First-principles data

| Crystal | Space group | Case | experiment | Functional | Remark | Result |
|---|---|---|---|---|---|---|
| hexagonal Mo2FeB2 (molybdenum iron boride) | P-6m2, hexagonal | - | - | r²SCAN | - | highest magnetic moment on any atom 3.04 μ_B; J_s 0.00 T; modulus of the electron spin polarization P(E_F) 0.00 %; lowest energy among non-FM spin configurations, referenced to FM -120 meV per magnetic atom |
| LiFe2O3 | Pnna | - | - | r²SCAN+U | - | calculated lowest direct bandgap 1.51 eV |
| tetragonal Ti-In-Sn compound TiIn2Sn | I4/mmm, tetragonal | - | - | r²SCAN | - | V/N 21.3 A^3/atom |
| orthorhombic Mn2BiSb (manganese bismuth antimonide) | Pmmn, orthorhombic | - | - | r²SCAN | - | V/N 23.0 A^3/atom |
| La2Cu2Tc3O10 | P21/c | - | - | r²SCAN+U | - | density ρ 6.43 g/cm^3; E_compound − E_competing phases 80 meV atom⁻¹; N(E_F) 0.03 per eV per atom |
| orthorhombic Mn7C (manganese carbide) | Pmm2, orthorhombic | - | - | r²SCAN | - | density ρ 6.17 g/cm^3; E_compound − E_competing phases 37 meV atom⁻¹; E_coh 3.79 eV per atom; N(E_F) 0.49 per eV per atom |
| trigonal Tm5ZrMnCo9Si2 | P3m1, trigonal | - | - | r²SCAN | - | V/N 14.8 A^3/atom |
| monoclinic KSbS2 | C2/c, monoclinic | - | - | r²SCAN+rVV10 | - | bulk modulus B_0 21 GPa |
| triclinic Ga6B (gallium boride) | P-1, triclinic | - | - | r²SCAN | - | V/N 17.5 A^3/atom |
| rhombohedral BeSiN2 (02-21) surface | R32, rhombohedral | - | - | r²SCAN | may be polar | E_surf 1.86 J m⁻² |
| tetragonal Ba2CuZrN3 (barium copper zirconium nitride) | P4/mmm, tetragonal | - | - | r²SCAN | the magnetic order is undecided | net magnetic moment μ 0.02 μB per atom |
| TlInSiF6 | P3m1 | - | - | HSE | - | calculated lowest direct bandgap 5.02 eV |
| RbCr2OsO6 | P6322 | - | - | r²SCAN+U | - | ΔH_f -1.93 eV per atom |
| monoclinic GeSb2O7 | C2/c, monoclinic | - | - | r²SCAN+rVV10 | - | ΔH_f -1.59 eV per atom |
| VCuSi | Pnma | - | - | r²SCAN | - | ΔH_f -0.28 eV per atom |
| monoclinic Sr2ZnCoO4 (strontium zinc cobalt oxide) | P21/c, monoclinic | - | - | r²SCAN+U | - | V/N 13.8 A^3/atom |
| simple cubic BaBiO3 | - | - | BaBiO3 (C2/m): volume 16.42 Å³/atom (diffraction) | r²SCAN | - | V/N 16.7 A^3/atom |
| botallackite (Cu2(OH)3Cl) | - | - | Cu4Cl2(OH)6 (atacamite, Pnma): formation enthalpy -396.2 kcal/mol | r²SCAN+rVV10 | - | ΔH_f -0.94 eV per atom |
| tetragonal CaTi2Te5 (calcium titanium telluride) | P4/mmm, tetragonal | - | - | r²SCAN | - | density ρ 5.51 g/cm^3; E_compound − E_competing phases 336 meV atom⁻¹; E_coh 3.61 eV per atom; N(E_F) 0.36 per eV per atom |
| Cs2Cm2O5 | P2/m | - | - | r²SCAN | the magnetic order is undecided | highest magnetic moment on any atom 6.15 μ_B; J_s 0.88 T; modulus of the electron spin polarization P(E_F) 95 %; lowest energy among non-FM spin configurations, referenced to FM 0.0 meV per magnetic atom |
| triclinic Y-Fe-Ni compound Y9Fe4Ni2 | P-1, triclinic | double counting: fixed, bands: pbesol, kelvin: 600 | - | PBEsol+DMFT at 600 K with a fixed double counting | - | smaller of the magnetic-ion shares of the valence and conduction band edge states in DMFT, taken as 0 when no gap exists or a wide band sets it 0.00 % |
| hexagonal Th-Fe-Be compound Th3Fe14Be | P-62m, hexagonal | - | - | r²SCAN | - | magnetocrystalline anisotropy field from self-consistent r2SCAN calculations 5.2 T; self-consistent magnetic hardness factor κ at the r2SCAN level 1.38; upper bound on the magnetic energy product calculated self-consistently with r²SCAN 369 kJ/m³; r2SCAN saturation magnetization μ_0M_s 1.36 T |
| cubic V-Mo-In compound V2MoIn | Fm-3m, cubic | - | - | r²SCAN | - | highest magnetic moment on any atom 1.66 μ_B; J_s 0.00 T; modulus of the electron spin polarization P(E_F) 0.00 % |
| cubic Ag2SeO2 | P213, cubic | nonmagnetic calculation | - | HSE | - | calculated E_gap 1.50 eV |